DFT results

- KNa2PO3S (space group No. 8), -1% biaxial strain in the (001) plane: PBEsol cell volume per atom 16.2 Å^3/atom
- MgYPd2 (space group No. 225): PBEsol bulk elastic modulus 100 GPa
- ordered InP0.125As0.375Sb0.5 (space group No. 160): r²SCAN (remark: without LO-TO splitting) top zone-centre optical mode 302 cm^-1
- CaF2 (space group P42/mnm): r²SCAN wavenumber of the lowest-lying optical phonon at the Brillouin zone centre (negative if imaginary) 39.67 cm^-1, average κ_L at 300 K 8.093 W m-1 K-1, phonon thermal conductivity perpendicular to the c-axis at 300 K 6.733 W m-1 K-1, c-axis lattice thermal conductivity at 300 K 10.81 W m-1 K-1, average κ_L at 300 K (isotopically pure) 8.119 W m-1 K-1; vs observed: CaF2 (Fm-3m): thermal conductivity 9.2 W/(m K) (295 K), thermal conductivity 10 W/(m K) (300 K); CaF2 (cubic, Fm-3m): thermal conductivity 9.71 W/(m K) (single crystal, 309 K)
- YO2 (space group No. 12): CAM-B3LYP computed lowest direct band-gap energy E_dir 9.503 eV
- IrNiGeSi (space group No. 31): PBEsol formation energy from the elements -0.54 eV/atom
- ordered In0.25Ga0.75Te0.75S0.25 (space group No. 156), -2% biaxial strain in the (0001) plane: r2SCAN+D3(BJ) wavenumber of the lowest-lying optical phonon at the Brillouin zone centre (negative if imaginary) 17.13 cm^-1
- AgCu4Sn (space group No. 216): TPSS electronic density of states near the Fermi level (within about 0.2 eV) 0.390 states/eV per atom